{"formula": "Os2KO6", "sg": "Fd-3m", "xc": "r²SCAN+D3", "V/N [Å3/atom]": 14.2, "measured": "volume = 14.25 Å³/atom (diffraction)"}
{"formula": "Nb3Se5Cl7", "sg": "P21/m", "xc": "HSEsol", "V/N [Å3/atom]": 26.4, "measured": "volume = 24.81 Å³/atom (diffraction)"}